DFT results

- spinel CuCo2Se4 (No. 227): r²SCAN volume per atom 17.6 A^3/atom
- Y2Ir5B4 (Fmmm): PBEsol volume per atom 13.5 A^3/atom
- Zr10In3Bi3 (No. 189): r²SCAN volume per atom 23.3 A^3/atom
- CaPbTi2O6 (No. 38): r²SCAN volume per atom 12.7 A^3/atom
- Nd2Ta2O7Cl2 (C2/m): HSE06 volume per atom 14.7 A^3/atom
- NdZnAsO (P4/nmm): r2SCAN+rVV10 volume per atom 18.2 A^3/atom
- CuNi2Te4 (No. 227): r²SCAN volume per atom 22.5 A^3/atom
- La11V4O26 (No. 1): r2SCAN+U volume per atom 16.0 A^3/atom
- In2SbAs (No. 122): HSE06+D3 volume per atom 30.2 A^3/atom
- Li5YS4 (No. 71): r²SCAN volume per atom 18.5 A^3/atom
- HfSe2S (P21/m): HSEsol volume per atom 22.2 A^3/atom
- CsC4O3N2H4Br (P21/c): r²SCAN volume per atom 14.6 A^3/atom [experimental value: volume = 14.39 Å³/atom (293 K, diffraction)]
- CuGa2AsSe2 (Cm): r²SCAN volume per atom 22.2 A^3/atom
- Nb2CS MAX phase (P63/mmc): r2SCAN+rVV10 volume per atom 13.7 A^3/atom
- TiPt5Ga (No. 123): r²SCAN volume per atom 15.7 A^3/atom
- Li15Nb16O48 (No. 146): r²SCAN volume per atom 10.7 A^3/atom